Simulation summary

HSE06 gives the AuAgIn(1 0 0) surface [P4/nmm, No. 129] (8.9 Å film) a calculated band gap of 0.00 eV. WC predicts that the neutral Sn vacancy in ordered ZnSn0.5Si0.5N2 [I-4, No. 82] (40-atom cell) has a net spin magnetic moment per cell of 4 μB and a largest atomic spin magnetic moment of 0.457 μB. MS0 predicts that the neutral Ga vacancy (next to 1 In and 3 Se) in InGa2TeSe2 [P3m1, No. 156] (48-atom cell) (remark: doubtful) has a net spin magnetic moment per cell of 0.957 μB. rev-vdW-DF2 predicts that the AgCu2(1 0 1) surface [I4/mmm, No. 139] (10.6 Å film) (remark: doubtful: it includes the strain energy of another functional's geometry) has a surface energy σ of 1.46 J m-2. PBEsol predicts that the (110) surface of Y2CuGa [Fm-3m] (7.4 Å film) has a calculated band gap of 0.00 eV. LDA predicts that a (1 1 1)-oriented surface of K2NiF6 (potassium hexafluoronickelate(IV)) [Fm-3m, No. 225] (14.0 Å film) has an ionisation energy of 7.51 eV. HSE06 gives the Ti3Pt3Ge2Si(1 0 0) surface [Imm2, No. 44] (4.2 Å film) an electron affinity of 3.83 eV. r2SCAN+D3(BJ) gives the neutral Se vacancy (site 3 of 4) in Hf2TaSe4Te2 [P3m1, No. 156] (36-atom cell) a D(E) averaged from about 0.4 eV below to about 0.4 eV above E_F of 0.388 states/eV per atom. LDA gives the TlHfS2F(1 0 0) surface [P21/m, No. 11] (15.0 Å film) an ionisation energy of 6.14 eV. PBEsol+U gives substitutional Cl on the O site (4-fold site) in orthorhombic perovskite sodium uranate(V) (1 in 24) a net spin magnetic moment per cell of 9 μB and a largest atomic spin magnetic moment of 1.206 μB. HSE06 predicts that Y3MnAlS7 [P63] has a net spin magnetic moment per cell of 10 μB and a largest atomic spin magnetic moment of 4.458 μB. r2SCAN+D3(BJ)-ATM gives Sr2ScBiO6 [P21/c, No. 14] (remark: doubtful) an effective mass of electrons of 0.64 m_0. r²SCAN gives the Sr2Ir2Sn(1 0 0) surface [C2/c, No. 15] (9.9 Å film) an average nearest-neighbour interatomic distance of 2.749 Å, a vertical distance between the film's topmost and bottommost nuclei of 8.426 Å and a shortest interatomic contact of 2.476 Å. r²SCAN predicts that a neutral Sb interstitial in Ge2BiSb3Te8 [Cm] (42-atom cell, from the pure elements) (remark: doubtful: it includes the strain energy of another functional's geometry) has a defect formation energy of 2.52 eV. HSE06 predicts that LiO (lithium peroxide) [P42/mnm, No. 136] has a calculated band gap of 5.49 eV. Experiment gives LiO (P63/mmc) an optical gap of 3.0 eV (powder, 295 K, UV/Vis diffuse reflectance). optB88-vdW gives a neutral O interstitial in TaPt2S3Se3 [P3m1] (36-atom cell, from the pure elements) (remark: doubtful: it includes the strain energy of another functional's geometry) a defect formation energy of -1.18 eV.